DFT results

Experimentally, unstrained SSn (orthorhombic, Pnma) has a smallest direct gap of 1.3 eV (bulk). According to HSE06, SSn (space group Cmc21) (-4.5% isotropic strain within the (001) plane) has a computed direct gap E_g,dir of 1.742 eV. According to DD-r²SCANH, CsRb2I3 (space group P-3m1) has a computed direct gap E_g,dir of 6.379 eV. According to GW (G0W0 from HSE06), O4PtSr2 (space group Cmmm) has a computed direct gap E_g,dir of 3.881 eV. In the lab, MgTe (F-43m) at ambient pressure shows a band gap of 3.6 eV. According to evGW@r²SCAN, MgTe (space group P42/mnm) (at 2 gigapascals) has a computed direct gap E_g,dir of 4.388 eV. When GeO2 (P42/mnm) is measured, the band gap is 4.68 eV (rutile). At the GLLB-SC level, rutile GeO2 shows a computed direct gap E_g,dir of 3.573 eV. At the HSE06 level, rocksaline MgMoN2 (-3% isotropic strain within the (10-10) plane) shows a computed direct gap E_g,dir of 2.086 eV. According to HISS, S2Se4SnZr2 (space group P3m1) (uniaxial strain ∥ [11-20]: +2.4%, transverse dimensions constant) has a computed direct gap E_g,dir of 1.930 eV. In experiments on MgO4Zn3 (alloy, P63mc), the band gap is 3.83 eV (film, optical absorption). At the HSE06 level, MgO4Zn3 (space group P-43m) (at 6 gigapascals) shows a computed direct gap E_g,dir of 3.028 eV. According to DD-PBE0, GaN4Sc2Y (space group Pmm2) has a computed direct gap E_g,dir of 3.804 eV. In experiments on unstrained AsB (zinc blende, F-43m), the smallest direct gap is 4.12 eV (300 K, spectroscopic ellipsometry). According to DSH, zincblende AsB (+2% [001] uniaxial strain) has a computed direct gap E_g,dir of 4.022 eV. At the evGW0@r²SCAN level, Ca2O7Sb2 (space group C2/m) shows a computed direct gap E_g,dir of 5.620 eV. According to HSE06, GaIn2N4Sc (space group C2/m) (+3% isotropic strain within the (010) plane) has a computed direct gap E_g,dir of 1.839 eV. According to r²SCANh, Ba2Br2MgS2 (space group I4/mmm) ((100) plane strained biaxially by +2%, remaining dimensions unchanged) has a computed direct gap E_g,dir of 3.833 eV. According to HSE06, Na3Se4Ta (space group I-42m) (at 1.5 gigapascals) has a computed direct gap E_g,dir of 3.439 eV. At the HSE06 level, CdCl6KTl (space group P312) shows a computed direct gap E_g,dir of 3.753 eV. At the PBEsol level, CdMg3O4 (space group R-3m) shows a computed direct gap E_g,dir of 2.353 eV. At the r²SCAN+D3(BJ)-ATM level, ZnGeO3 (space group Amm2) (+0.8% uniaxial strain along [010]) shows a computed direct gap E_g,dir of 2.063 eV. At the LDA level, CdCuS3Sc (space group Cm) (lattice parameters set to CuCdGaS3 values) shows a computed direct gap E_g,dir of 1.349 eV. As measured, unstrained AgF (Fm-3m) has a smallest direct gap of 4.63 eV (single crystal, direct transition at zone centre). At the HSE06 level, AgF (space group I4/mmm) (lattice parameters set to HgF values) shows a computed direct gap E_g,dir of 2.580 eV. According to HSE06, K2NaO9Ta3 (space group P-3m1) has a computed direct gap E_g,dir of 3.855 eV. According to HSE06, Ba2Br3H3O3Sr (space group R3) (+1% [11-20] uniaxial strain) has a computed direct gap E_g,dir of 5.493 eV. According to HISS+SOC, At5Cs2Li3 (space group C2/m) has a computed direct gap E_g,dir of 3.085 eV. At the HSE03+SOC level, BiNaO6Sn2 (space group R3) shows a computed direct gap E_g,dir of 3.882 eV, a direction-averaged hole mass m_h (harmonic mean) of 1.684 m0, a Voigt–Reuss–Hill shear modulus of 69.59 GPa, a Young's modulus (Voigt–Reuss–Hill average) of 177.2 GPa, an elastic stiffness coefficient c11 of 242.1 GPa and an elastic stiffness coefficient c12 of 109.1 GPa. According to GW (G0W0 from r²SCAN), B4N3P (space group Cm) ((001) plane strained biaxially by -1.5%, remaining dimensions unchanged) has a computed direct gap E_g,dir of 2.077 eV.